Simulation summary

Formula, Space group, System, Theory, Shear modulus [GPa], Young's modulus [GPa], lab value
intermetallic Mn2RuSn, I-4m2, -, DFT (r2SCAN), 71, 181, -
lanthanum chromium cobalt silicide LaCrCoSi2, P4/nmm, -, DFT (r2SCAN), 69, 169, -
Sb2As, P-3m1, -, DFT (r2SCAN), 24, 58, -
SnAlAu2ThY, P-4m2, -, DFT (r2SCAN), 35, 93, -
silver gold indium telluride AgAuIn2Te4, P-42m, -, r2SCAN+rVV10, 9.7, 26.2, -
manganese hafnium vanadium oxide Mn2HfV2O6, Pnma, -, r2SCAN+U, 70, 183, -
Th2BaP2Se2, I-4, -, r2SCAN+rVV10, 41, 104, -
Pr4Mn8GeSi3C4, Pm, -, DFT (PBEsol), 83, 206, -
Ba2Ag2PbBi2Mg2Te6, R-3m, -, r2SCAN+rVV10, 14, 36, -
iron phosphide Fe8P, P63/mmc, -, DFT (r2SCAN), 53, 144, -
V2O5, P21/m, no spin, r2SCAN+U+rVV10, 34.5, 86.5, -
molybdenum carbide Mo2C, Pnnm, -, DFT (r2SCAN), 158, 404, Mo2C (Pbcn): shear modulus = 139 GPa (ultrasonic pulse-echo); Mo2C (phase not stated): Young's modulus = 540 GPa
YScB2O6, R-3, -, DFT (r2SCAN), 70, 184, -
nickel chromium oxide NiCr2O4, Imma, -, r2SCAN+U, 63, 171, -
manganese iron oxide Mn5Fe2O8, P1, -, r2SCAN+U, 64, 168, -
barium strontium silicide Ba2Sr3Si7, P-62m, -, DFT (r2SCAN), 33, 81, -
ScNiPt2, P4/mmm, -, DFT (r2SCAN), 98, 252, -
scandium manganese carbide ScMnC2, Amm2, -, DFT (r2SCAN), 101, 248, -
MnGeO3, R3c, -, DFT (r2SCAN), 106, 270, -
Ta30Ir7Cu3, Pmmm, -, DFT (r2SCAN), 113, 294, -
Sc4Mn2CH, Fd-3m, -, DFT (r2SCAN), 37, 96, -
zirconium oxide Zr3O, Imma, -, DFT (r2SCAN), 82, 206, -
chromium tungsten oxide Cr2W2O9, C2/c, -, DFT (r2SCAN), 85, 211, -
hafnium silicide Hf2Si, Fddd, -, DFT (r2SCAN), 106, 256, -